DFT results

According to PET-OMat-S (machine-learned potential), Mg₈SeSTe₆ [Pm, #6] has a shear modulus (Hill average) of 13.38 GPa, a Young's modulus (Hill average) of 35.74 GPa, a highest zone-centre vibration of the computed cell of 302.9 cm⁻¹, an energy of mixing from Mg4STe3 and Mg4SeTe3 in the Pmn21 structure of 0.820 meV/atom, a Poisson's ratio (Hill average) of 0.336 and a longitudinal speed of sound in a polycrystal of 3.937 km/s.
At the PET-MAD-S 1.6+D3(BJ) (machine-learned potential) level, TeAsF [P3m1, #156] (remark: doubtful: it relaxed to a cell whose proportions differ from the given one's by over 8%) shows a shear modulus (Hill average) of 20.88 GPa, a Young's modulus (Hill average) of 54.34 GPa, an elastic constant C11 of 103.5 GPa, an elastic constant C12 of 49.18 GPa, an elastic constant C13 of 31.36 GPa and an elastic constant C33 of 40.10 GPa.
At the PBEsol level, MoCaSe₄ [I4₁/a, #88] (remark: doubtful: differences from other cells or methods may come from unequal k-meshes, smearings or other settings) shows a shear modulus (Hill average) of 7.94 GPa, a Young's modulus (Hill average) of 22.24 GPa, an elastic constant C11 of 60.12 GPa, an elastic constant C12 of 31.91 GPa, an elastic constant C13 of 29.61 GPa and an elastic constant C33 of 42.00 GPa.
At the PET-MAD-S 1.6 (machine-learned potential) level, AlTaTiN [P6̄m2, #187] shows a shear modulus (Hill average) of 114.7 GPa, a Young's modulus (Hill average) of 276.8 GPa, an elastic constant C11 of 282.9 GPa, an elastic constant C12 of 75.19 GPa, an elastic constant C13 of 93.19 GPa and an elastic constant C33 of 330.8 GPa.
According to PET-OMAD-S (machine-learned potential), AlAgSiTe₄ [I4̄, #82] has a shear modulus (Hill average) of 19.37 GPa, a Young's modulus (Hill average) of 48.49 GPa, an elastic constant C11 of 46.00 GPa, an elastic constant C12 of 22.83 GPa, an elastic constant C13 of 25.58 GPa and an elastic constant C33 of 54.19 GPa.
At the PET-OMat-S (machine-learned potential) level, WNb₂ZrP₄ [Pmm2, #25] shows a shear modulus (Hill average) of 90.88 GPa, a Young's modulus (Hill average) of 231.9 GPa, a Poisson's ratio (Hill average) of 0.276, a longitudinal speed of sound in a polycrystal of 6.280 km/s, a transverse speed of sound in a polycrystal of 3.495 km/s and an elastic Debye temperature of 456.9 K.
According to PET-OMat-S (machine-learned potential), In₆P₃BiSb₂ [P3m1, #156] has a shear modulus (Hill average) of 18.69 GPa, a Young's modulus (Hill average) of 48.79 GPa, an elastic constant C11 of 68.54 GPa, an elastic constant C12 of 27.47 GPa, an elastic constant C13 of 25.96 GPa and an elastic constant C33 of 81.16 GPa.
According to MACE-MPA-0 (machine-learned potential), Mg4IrAuIn2 [P-6m2] has a shear modulus (Hill average) of 23.44 GPa, a Young's modulus (Hill average) of 63.34 GPa, an elastic constant C11 of 110.2 GPa, an elastic constant C12 of 85.96 GPa, an elastic constant C13 of 27.23 GPa and an elastic constant C33 of 139.9 GPa.
At the SevenNet-0 (machine-learned potential) level, AlPtMoTi [Pmmm, #47] shows a shear modulus (Hill average) of 47.86 GPa, a Young's modulus (Hill average) of 132.9 GPa, a Poisson's ratio (Hill average) of 0.388, a longitudinal speed of sound in a polycrystal of 5.116 km/s, a transverse speed of sound in a polycrystal of 2.185 km/s and an elastic Debye temperature of 297.1 K.
According to PET-OMat-S (machine-learned potential), Ga₂In₂PSbAs₂ [Pm, #6] has a shear modulus (Hill average) of 29.02 GPa, a Young's modulus (Hill average) of 73.37 GPa, a Poisson's ratio (Hill average) of 0.264, a Vickers hardness (empirical estimate) of 4.382 GPa, a longitudinal speed of sound in a polycrystal of 4.218 km/s and a transverse speed of sound in a polycrystal of 2.388 km/s.
At the PET-OMat-S (machine-learned potential) level, ZnSrP [C2/m, #12] shows a shear modulus (Hill average) of 23.34 GPa, a Young's modulus (Hill average) of 60.18 GPa, a Poisson's ratio (Hill average) of 0.289, a longitudinal speed of sound in a polycrystal of 4.319 km/s, a transverse speed of sound in a polycrystal of 2.352 km/s and an elastic Debye temperature of 270.3 K.
At the PBEsol level, BeHg3Te4 [P3m1] shows a shear modulus (Hill average) of 15.54 GPa, a Young's modulus (Hill average) of 41.72 GPa, an elastic constant C11 of 60.24 GPa, an elastic constant C12 of 33.75 GPa, an elastic constant C13 of 30.66 GPa and an elastic constant C33 of 91.41 GPa.
According to PET-MAD-S 1.6 (machine-learned potential), V₂Ta₂CN [P3̄m1, #164] has a shear modulus (Hill average) of 65.56 GPa, a Young's modulus (Hill average) of 178.7 GPa, an elastic constant C11 of 374.4 GPa, an elastic constant C12 of 92.34 GPa, an elastic constant C13 of 148.8 GPa and an elastic constant C33 of 443.0 GPa.
According to PET-OMat-S (machine-learned potential), Y3PdAl3Si2 [P-62m] has a shear modulus (Hill average) of 62.16 GPa, a Young's modulus (Hill average) of 152.5 GPa, an elastic constant C11 of 157.3 GPa, an elastic constant C12 of 56.34 GPa, an elastic constant C13 of 58.13 GPa and an elastic constant C33 of 178.8 GPa.
According to LDA, BiCa₄S₂I [I4/mmm, #139] has a shear modulus (Hill average) of 31.06 GPa, a Young's modulus (Hill average) of 76.31 GPa, an elastic constant C11 of 113.0 GPa, an elastic constant C12 of 15.55 GPa and an elastic constant C13 of 15.21 GPa.
At the PET-OMat-S+D3(BJ) (machine-learned potential) level, Zn₄S₂SeTe [P3m1, #156] shows a shear modulus (Hill average) of 25.05 GPa, a Young's modulus (Hill average) of 66.27 GPa, an elastic constant C11 of 97.24 GPa, an elastic constant C12 of 46.81 GPa, an elastic constant C13 of 38.94 GPa and an elastic constant C33 of 117.4 GPa.
At the PET-OMAD-S (machine-learned potential) level, antifluorite Mg2Ge [Fm-3m] shows a shear modulus (Hill average) of 35.30 GPa, a Young's modulus (Hill average) of 85.25 GPa, an elastic constant C11 of 95.55 GPa, an elastic constant C12 of 25.04 GPa, an elastic constant C44 of 35.34 GPa and a Poisson's ratio (Hill average) of 0.207. In experiments on it, the shear modulus is 46.8 GPa (Voigt average from measured stiffnesses), the C11 is 117.9 GPa, the C12 is 23 GPa and the C44 is 46.5 GPa (sound velocities).
At the PET-MAD-S 1.6 (machine-learned potential) level, Cs4ZnSb2 [R-3m] shows a shear modulus (Hill average) of 5.09 GPa, a Young's modulus (Hill average) of 13.09 GPa, an elastic constant C11 of 17.22 GPa, an elastic constant C12 of 7.13 GPa, an elastic constant C13 of 5.17 GPa and an elastic constant C33 of 22.33 GPa.
According to MACE-MPA-0 (machine-learned potential), RuLaSr₂O₆ [R3̄, #148] (remark: not the ground state) has a shear modulus (Hill average) of 35.24 GPa, a Young's modulus (Hill average) of 95.93 GPa, an elastic constant C11 of 197.9 GPa, an elastic constant C12 of 97.96 GPa, an elastic constant C13 of 73.98 GPa and an elastic constant C33 of 160.0 GPa.
At the PET-MAD-S 1.6 (machine-learned potential) level, La₄Se₅S [Pm, #6] shows a shear modulus (Hill average) of 20.99 GPa, a Young's modulus (Hill average) of 55.56 GPa, a Poisson's ratio (Hill average) of 0.324, a longitudinal speed of sound in a polycrystal of 3.850 km/s, a transverse speed of sound in a polycrystal of 1.965 km/s and an elastic Debye temperature of 210.9 K.
At the PET-OMAD-S (machine-learned potential) level, HfGeS [P4/nmm, #129] shows a shear modulus (Hill average) of 75.19 GPa, a Young's modulus (Hill average) of 189.5 GPa, an elastic constant C11 of 214.7 GPa, an elastic constant C12 of 106.4 GPa, an elastic constant C13 of 72.91 GPa and an elastic constant C33 of 251.9 GPa.
At the PET-OMAD-S (machine-learned potential) level, Pb₂Ge₃Si₃ [Pm, #6] shows a shear modulus (Hill average) of 26.45 GPa, a Young's modulus (Hill average) of 68.57 GPa, a highest zone-centre vibration of the computed cell of 373.4 cm⁻¹, a Poisson's ratio (Hill average) of 0.296, a longitudinal speed of sound in a polycrystal of 3.943 km/s and a transverse speed of sound in a polycrystal of 2.121 km/s.
At the PET-OMat-S (machine-learned potential) level, Ni5PdCu2 [I4/mmm] shows a shear modulus (Hill average) of 73.42 GPa, a Young's modulus (Hill average) of 194.0 GPa, an elastic constant C11 of 309.0 GPa, an elastic constant C12 of 83.40 GPa, an elastic constant C13 of 152.2 GPa and an elastic constant C33 of 237.1 GPa.
At the PET-OMat-S (machine-learned potential) level, VZr₂HfN₄ [I4/mmm, #139] (remark: not the ground state) shows a shear modulus (Hill average) of 128.9 GPa, a Young's modulus (Hill average) of 328.6 GPa, an elastic constant C11 of 498.6 GPa, an elastic constant C12 of 120.8 GPa, an elastic constant C13 of 110.8 GPa and an elastic constant C33 of 504.3 GPa.
At the PET-OMAD-S (machine-learned potential) level, AlGaIn₆Sb₈ [R3m, #160] shows a shear modulus (Hill average) of 21.58 GPa, a Young's modulus (Hill average) of 55.35 GPa, an elastic constant C11 of 73.94 GPa, an elastic constant C12 of 25.80 GPa, an elastic constant C13 of 24.76 GPa and an elastic constant C33 of 83.59 GPa.
At the PBEsol level, In₃P₂Sb [I4̄m2, #119] shows a shear modulus (Hill average) of 26.45 GPa, a Young's modulus (Hill average) of 68.66 GPa, an elastic constant C11 of 97.93 GPa, an elastic constant C12 of 27.91 GPa, an elastic constant C13 of 44.57 GPa and an elastic constant C33 of 79.52 GPa.
At the optB88-vdW level, AgAsN₂ [I4̄2d, #122] shows a shear modulus (Hill average) of 39.84 GPa, a Young's modulus (Hill average) of 107.5 GPa, an elastic constant C11 of 170.3 GPa, an elastic constant C12 of 97.37 GPa, an elastic constant C13 of 99.79 GPa and an elastic constant C33 of 138.5 GPa.
At the PET-OMAD-S (machine-learned potential) level, BiIn₂Sb [P4̄m2, #115] shows a shear modulus (Hill average) of 17.61 GPa, a Young's modulus (Hill average) of 45.51 GPa, a highest zone-centre vibration of the computed cell of 167.2 cm⁻¹, an energy of mixing from InSb and InBi in the F-43m structure of 4.609 meV/atom, a Poisson's ratio (Hill average) of 0.292 and a longitudinal speed of sound in a polycrystal of 3.054 km/s.
According to optPBE-vdW, ZrCaTeO₆ [P312, #149] has a shear modulus (Hill average) of 46.84 GPa, a Young's modulus (Hill average) of 120.9 GPa, an elastic constant C11 of 219.0 GPa, an elastic constant C12 of 108.5 GPa and an elastic constant C13 of 51.31 GPa.
At the PET-MAD-S 1.6 (machine-learned potential) level, Mg2HfZn3 [P4/mmm] shows a shear modulus (Hill average) of 37.44 GPa, a Young's modulus (Hill average) of 95.17 GPa, an elastic constant C11 of 103.5 GPa, an elastic constant C12 of 57.67 GPa, an elastic constant C13 of 56.44 GPa and an elastic constant C33 of 80.78 GPa.
At the PET-OMAD-S (machine-learned potential) level, Ti₂Ta₂CN [P3m1, #156] (remark: doubtful: the cell is unstable against strain in DFT) shows a shear modulus (Hill average) of 88.77 GPa, a Young's modulus (Hill average) of 230.2 GPa, an elastic constant C11 of 365.9 GPa, an elastic constant C12 of 94.87 GPa, an elastic constant C13 of 109.8 GPa and an elastic constant C33 of 337.8 GPa.
According to r²SCAN, cubic HgTe [F4̄3m, #216] has a shear modulus (Hill average) of 13.57 GPa, a Young's modulus (Hill average) of 36.57 GPa, an elastic constant C11 of 50.14 GPa, an elastic constant C12 of 34.92 GPa, an elastic constant C44 of 19.97 GPa and a Poisson's ratio (Hill average) of 0.348. Experiment gives it a shear modulus of 14.6 GPa (290 K, Hill average from single-crystal stiffnesses), a Young's modulus of 39.4 GPa (290 K, Hill average from single-crystal stiffnesses), a C11 of 53.6 GPa (zinc blende, 300 K), a C12 of 36.76 GPa (single crystal, 290 K, ultrasonic), a C44 of 21.16 GPa (single crystal, 290 K, ultrasonic) and a Poisson's ratio of 0.344 (isotropic average of measured elastic constants).